With MS0, we obtain for CsBrF2 (R-3m) (+1.5% biaxial strain in the (0001) plane) a mean atomic volume of 25.0 Å3/atom. Calculations on yttrium indium oxide (Pnma) with MACE-MPA-0 (machine-learned potential) yield a mean atomic volume of 13.4 Å3/atom. Experimentally, YInO3 (P63cm) has a volume of 13.86 Å³/atom (diffraction). Calculations on wurtzite zinc telluride (P6₃mc) with optB88-vdW yield a mean atomic volume of 29.4 Å3/atom. In experiments on ZnTe (P63mc), the volume is 27.59 Å³/atom (diffraction). Calculations on Ni₂Cu₂Al (I4/mmm) (+1% (001) biaxial strain) with r2SCAN yield a mean atomic volume of 11.4 Å3/atom. With HSE06, we obtain for BaCu₂SnS₃Se (P1) a mean atomic volume of 25.1 Å3/atom. Calculations on Ta₂WMo (Fm3̄m) with PBEsol yield a mean atomic volume of 16.4 Å3/atom. With MACE-MPA-0 (machine-learned potential), we obtain for Sn4PbSe5 (I4/m) (at 8 GPa) a mean atomic volume of 24.9 Å3/atom. Calculations on Rb₂PtSe₂ (Immm) with PBEsol yield a mean atomic volume of 28.6 Å3/atom. Calculations on InGa₂AlSb₄ (I4̄2m) with SevenNet-0 (machine-learned potential) yield a mean atomic volume of 31.7 Å3/atom. With PBEsol, we obtain for Ti₂Cu₅Pd (I4/mmm) a mean atomic volume of 13.1 Å3/atom. Calculations on Zr₂N₂O (I4/mmm) (+1.6% (001) biaxial strain) with LAK yield a mean atomic volume of 18.4 Å3/atom. With PET-OMat-S (machine-learned potential), we obtain for Ga3Al2AsSb4 (Imm2) a mean atomic volume of 28.8 Å3/atom. Calculations on NbRh (P4/mmm) with PET-OMat-S (machine-learned potential) yield a mean atomic volume of 16.0 Å3/atom. As measured, NbRh (P4/mmm) has a volume of 15.38 Å³/atom (diffraction). Calculations on Ca3Zn3BiP2H3 (R3) with r2SCAN yield a mean atomic volume of 17.5 Å3/atom. With LDA, we obtain for Zr2NbMo3 (R-3m) a mean atomic volume of 17.9 Å3/atom. With r2SCAN, we obtain for CsKAg₂ZrS₄ (P2) (+2.4% (010) biaxial strain) a mean atomic volume of 29.5 Å3/atom. With HSE06+D3(BJ), we obtain for Sn₃Se₄Te₂ (P3̄m1) (uniaxial strain ε = -1.6% along [112̄0]) a mean atomic volume of 26.1 Å3/atom. With MS2, we obtain for Y₃Cu (P4/mmm) a mean atomic volume of 26.8 Å3/atom. Calculations on BaNbNiAs₂ (I4̄m2) with AM05 yield a mean atomic volume of 21.4 Å3/atom. With PET-OMat-S (machine-learned potential), we obtain for Zr₃Rh₂NiGa₃ (P6̄2m) a mean atomic volume of 16.8 Å3/atom. Calculations on pyrochlore lutetium titanate (uniaxial strain ε = -1% along [001]) with r2SCAN yield a mean atomic volume of 11.3 Å3/atom. With PBEsol, we obtain for MnRu₂Sb (R3̄m) a mean atomic volume of 14.6 Å3/atom. Calculations on SrLa₂TiO₆ (C2/m) with r2SCAN yield a mean atomic volume of 14.5 Å3/atom. With r2SCAN, we obtain for CdYAsSe (R3m) a mean atomic volume of 31.5 Å3/atom.